{"compound": "CsNaMgSe2", "space_group": "I-4m2", "method": "PBEsol", "mean atomic volume [A^3/atom]": 29.7}
{"compound": "ZnAlNO", "space_group": "Pmc21", "method": "r2SCAN", "low-frequency dielectric constant": 9.0}
{"compound": "vanadium tungsten niobium silicide VW2NbSi8", "space_group": "P4/mmm", "method": "PBEsol", "E_form [eV atom⁻¹]": -0.50}
{"compound": "alpha-Sr2VO4", "experimental value": "highest zone-centre phonon = 612 cm⁻¹ (tetragonal K2NiF4-type, ceramic, 13 K, infrared reflectivity)", "method": "PBEsol", "remark": "without LO-TO splitting", "highest optical phonon frequency at Γ [cm^-1]": 577}